Simulation summary

Ti3TaRu4 [P4/mmm, #123] | HISS | computed band gap 0.00 eV
LiBSe2 [I-42d] | SOGGA11 | Debye temperature from elastic constants 320.1 K
Pb2Ti3O8 [C2/m], +1.5% biaxial strain in the (010) plane | HSE | computed Eg (direct) 3.161 eV
ceria (CeO2) [Fm-3m], -1% biaxial strain in the (001) plane | GGA-PBEsol | computed Eg (direct) 2.084 eV; vs experimental value: unstrained CeO2 (cubic fluorite, Fm-3m): smallest direct gap 3.27 eV (powder, UV-vis absorption)
NbMoCN [R3m, #160], P = 5 GPa | PBEsol+DMFT | largest long-lived d-shell local moment in the paramagnetic state 0.089 μB | largest instantaneous d-electron local moment 1.731 μB | m*/m_band 1.121
CsCu3O2 [P-3m1] | WC | computed band gap 1.47 eV
Ca2HgSSe2 [Cmc21, #36] | TASK (remark: doubtful) | directionally averaged hole effective mass (harmonic mean) 1.027 mₑ
ScZrZnCd [I4/mmm], on the lattice of YZrZnCd | PET-MAD-S 1.6 (machine-learned potential) | lowest optical-branch frequency at the BZ center (negative for an imaginary mode) 63.89 cm^-1
ScPd5S [P4/mmm, #123] | HSE03+SOC | computed band gap 0.00 eV
BaLaAu2Sn2 [C2/m, #12] | HSE | computed band gap 0.00 eV
In2PbGeTe2 [Cm, #8] | r²SCAN+rVV10 | lowest optical-branch frequency at the BZ center (negative for an imaginary mode) 28.68 cm^-1
wurtzite InN [P63mc], +1.5% shear strain between [1-100] and [0001] | PET-OMAD-S (machine-learned potential) (remark: without LO-TO splitting) | highest optical phonon frequency at Γ 554 cm^-1; vs experimental value: InN (F-43m): highest zone-centre phonon 457 cm⁻¹ (film, Raman scattering)
AcCuTeO6 [P312, #149], under +3.6% shear between [11-20] and [0001] | r²SCAN+rVV10 | maximum site-projected spin moment 1.035 μB | E_strain 3.534 meV per atom | shear stress τ 2.322 GPa
IrNi [Pm-3m, #221], using the IrAl cell parameters | HSE | net spin moment 1.12 Bohr magnetons per atom
BaCa3Si8 [R32] | DFT-LDA (remark: doubtful: it includes the strain energy of another functional's geometry) | formation energy -0.38 eV atom⁻¹
RuPdNi2Si8 [P4/mmm] | r²SCAN | intrinsic resistivity at 300 K 16.8 uOhm cm